Crystal & Symmetry & System & measured & Method & Remark & Computed VBM–CBM gap [eV] \\
\hline
Pb4Zn2Se5Te & P-3m1 & - & - & r²SCAN+SOC & - & 0.00 \\
rhombohedral barium calcium tantalum oxide (Ba$_{2}$CaTa$_{2}$O$_{8}$) & R-3m & - & - & DD-RSH-CAM & - & 7.38 \\
tetragonal intermetallic TaPt$_{6}$Al & P4/mmm & - & - & PBEsol & - & 0.00 \\
FePt2Ni & C2/m & - & - & optB86b-vdW & - & 0.00 \\
rhombohedral Zn$_{2}$SSe & R3m & (0001) biaxial strain, ε = -1% & - & HSE06 & - & 2.64 \\
cubic sodium lutetium ruthenium hydride (NaLuRuH$_{6}$) & F-43m & - & - & DD-RSH-CAM+SOC & - & 5.03 \\
ZrNiAuAl & P-6m2 & - & - & OFR2 & - & 0.00 \\
rhombohedral gold iridium selenide (AuIrSe$_{2}$) & R-3m & in the AuIrS$_{2}$ lattice & - & HSE06 & - & 1.67 \\
monoclinic GeBiTe$_{2}$Se & C2 & +1% (001) biaxial strain, out-of-plane dimension fixed & - & rVV10 & - & 0.00 \\
orthorhombic Ba$_{4}$SbCl$_{5}$ & Immm & - & - & HSE06 & - & 1.97 \\
orthorhombic PbSi$_{4}$C & Imm2 & -3.6% strain applied along the [010] axis & - & HSE06 & - & 0.00 \\
orthorhombic ZnCd$_{4}$SSe$_{4}$ & Imm2 & sheared by +3% between the [100] and [010] axes & - & GW (G0W0 from r²SCAN) & - & 1.61 \\
CdHg2Te3 & P3m1 & - & - & B3LYP & - & 0.49 \\
monoclinic magnesium tin selenide (MgSn$_{4}$Se$_{5}$) & C2/m & - & - & OFR2 & doubtful: the gap is so narrow that the bands may be crossed or inverted & 0.09 \\
tetragonal strontium lead oxide (Sr$_{2}$PbO$_{4}$) & I4/mmm & - & Sr2PbO4 (Pbam): optical gap 1.75 eV (roughly, at room temperature, by diffuse reflectance, on a powder) & AM05 & - & 1.46 \\
tetragonal intermetallic PdAuAgCu & I-4m2 & - & - & PBEsol & - & 0.00 \\
Ti2GeC & R3m & - & Ti2GeC (P63/mmc): band gap 0 eV (a metal, no gap) & r²SCAN+SOC & - & 0.00 \\
trigonal strontium lanthanum platinum antimonide (SrLaPt$_{2}$Sb$_{2}$) & P-3m1 & - & - & HSE06 & - & 0.00 \\
tetragonal Li$_{5}$PS & P4/mmm & - & - & HSE06 & - & 2.13 \\
tetragonal intermetallic MnCr$_{7}$ & I4/mmm & - & - & PBEsol & doubtful & 0.00 \\
tetragonal potassium thallium selenide (KTlSe$_{2}$) & I4/mcm & - & - & PBEsol & - & 1.01 \\
orthorhombic HgMg$_{2}$ZnSeTe$_{3}$ & Amm2 & - & - & vdW-DF3-opt1 & - & 0.36 \\
hexagonal GaBr$_{2}$I & P6$_{3}$/mmc & - & - & r²SCAN & - & 1.21 \\
orthorhombic tin mercury zinc telluride (SnHg$_{2}$ZnTe$_{4}$) & Pmm2 & - & - & HSE06 & - & 0.39 \\